We ran HSE06 on α-silver gallium oxide (R-3m) and found that its calculated band gap is 2.03 eV. Experimentally, AgGaO2 (R-3m) has a band gap of 2.5 eV (3-layer polytype, powder, diffuse reflectance).
When Cs<sub>2</sub>F<sub>6</sub>IrNa (Fm-3m) is calculated with HSE06, the calculated band gap is 4.46 eV.
We ran HSE06+D3 on CF<sub>6</sub>O (Imm2) and found that its calculated band gap is 6.55 eV.
When Br<sub>2</sub>NiPtSe<sub>2</sub> (P-3m1) is calculated with r²SCAN+rVV10, the calculated band gap is 0.88 eV.